{"compound": "A-type Dy2O3", "experiment": "Dy2O3 (Ia-3): band gap = 4.9 eV (optical edge)", "method": "r2SCAN+rVV10", "remark": "4f levels left out", "calculated band gap [eV]": 4.68}
{"compound": "copper telluride (Cu2Te3)", "space_group": "C2/m, No. 12", "method": "HSE06 hybrid DFT", "calculated band gap [eV]": 0.00}
{"compound": "chalcopyrite CaGeN2", "method": "HSE06+D3", "calculated band gap [eV]": 4.26}
{"compound": "aragonite CaCO3", "space_group": "Pnma, No. 62", "method": "HSE06 hybrid DFT", "calculated band gap [eV]": 6.22}